Simulation summary

Formula  Space group  Case  Theory  Remark  Result  observed
PtMgTe₂Br₂  P3̄m1, No. 164  -  r2SCAN+rVV10  -  computed band gap Eg 0.73 eV  -
cuprous bromide  Fddd, No. 70  -  rev-vdW-DF2  -  mass density 5.41 g cm⁻³; decomposition energy ΔEd (compound minus competing phases) 91 meV atom⁻¹  CuBr (F-43m): density 5.05 g/cm³
YLaSi₂O₇  C2, No. 5  -  DFT (r2SCAN)  -  mass density 4.35 g cm⁻³; decomposition energy ΔEd (compound minus competing phases) 27 meV atom⁻¹; atomisation energy per atom 6.86 eV/atom  -
Cr₄NiLiS₈  F4̄3m, No. 216  -  DFT (r2SCAN)  -  formation energy -1.00 eV/atom  -
In₂FeMnO₆  Pc, No. 7  -  a test of r2SCAN+U's magnetic order (no splitting calculated)  -  HSE06 mean altermagnetic band splitting 0.000 eV  -
Ir₄YB₄  P4₂/n, No. 86  -  DFT (PBE)  -  cell volume per atom 12.9 Å³/atom  -
Cs3LiPb4  Cmcm  -  DFT (r2SCAN)  -  mass density 5.38 g cm⁻³; decomposition energy ΔEd (compound minus competing phases) 28 meV atom⁻¹; atomisation energy per atom 2.24 eV/atom  -
monoclinic thallium indium disulfide  -  -  DFT (r2SCAN)  -  relative mass taken up as O₂ in the first step 5.6 %  -
Ba6Dy3GaO12  P2/c  compare: mixture  RPBE  4f levels left out  RPBE band gap 3.19 eV  -
InZr₂C MAX phase  P6₃/mmc, No. 194  -  DFT (r2SCAN)  -  compression modulus 127 GPa  bulk modulus 127 GPa (211 MAX phase, hexagonal, powder, high-pressure XRD in DAC)
schiavinatoite (NbBO₄)  -  -  an optimally tuned hybrid (PBE-based)  -  tuned amount of Fock exchange in the short range 24.3 %; second central moment of the Wannier function used in the tuning procedure 1.04 Å²  -
NaAs₃O₄Cl₂  P1, No. 1  -  r2SCANh  -  magnetic moment per atom 0.00 Bohr magnetons per atom  -
orthorhombic lithium indium sulfide  -  -  DFT (r2SCAN)  -  effective electron mass mn* in the direction of lowest mass 0.32 m_e; heaviest principal electron mass 0.41 m_e; conduction-band density of states effective mass 0.34 m_e; interband spacing to the next-higher band at the electron band edge 0.86 eV; minimum CB to CB+1 separation ΔE_min around the CBM 0.76 eV; hole effective mass in the lightest direction 1.36 m_e  -
YTeI  Pmmn, No. 59  -  r2SCAN+rVV10  -  magnetic moment per atom 0.00 Bohr magnetons per atom  -
Cs₂Ni₂As₄O₁₁  P1, No. 1  -  hybrid DFT (HSE06)  -  maximum local magnetic moment 1.73 μ_B; magnetization 0.00 T; min(E_non-FM) − EFM -4 meV per magnetic atom  -
Cu₃MnCsAs₂  P2₁/m, No. 11  -  r2SCAN+rVV10  -  mass density 6.32 g cm⁻³; decomposition energy ΔEd (compound minus competing phases) 35 meV atom⁻¹; atomisation energy per atom 3.55 eV/atom; N(EF) 0.05 per eV per atom  -
KVO2  Pna21  -  DFT (r2SCAN)  -  formation energy -2.23 eV/atom  -
K2S2O7  P1  -  DFT (PBE)  -  cell volume per atom 17.7 Å³/atom  K2S2O7 (C2/c): volume 14.95 Å³/atom (diffraction)
beta-HfMo2O8  C2/c  -  r2SCANh  -  magnetic moment per atom 0.00 Bohr magnetons per atom  -
KMgBr3  Pnma  -  G0W0 with the Bethe-Salpeter equation (from r2SCAN)  -  computed G0W0+BSE optical gap 5.75 eV; energy of the lowest-lying direct excitonic state at the G₀W₀+BSE level 5.75 eV; computed electron–hole binding energy counted in the optical gap E_opt 0.62 eV  -
Ba₂SbI  R3̄m, No. 166  -  DFT (PBE)  -  formation energy -1.43 eV/atom  -
Sr3Ir4Ga4  I-43m  -  DFT (r2SCAN)  -  magnetic moment per atom 0.00 Bohr magnetons per atom  -
MoFeCsF₆  C2, No. 5  -  r2SCAN+U  -  magnetic moment per atom 0.00 Bohr magnetons per atom  -
cobalt phosphoselenide  P2₁3, No. 198  -  DFT (r2SCAN)  -  formation energy -0.44 eV/atom  -